Benchmark for MgGeO3 (C2/c)

Volume. Calculations give 12.29 Å³/atom with optB88-vdW, 12.24 Å³/atom with MACE-MPA-0 (machine-learned potential) and 12.23 Å³/atom with PBE. Measurements give 10.88 Å³/atom (293 K, diffraction).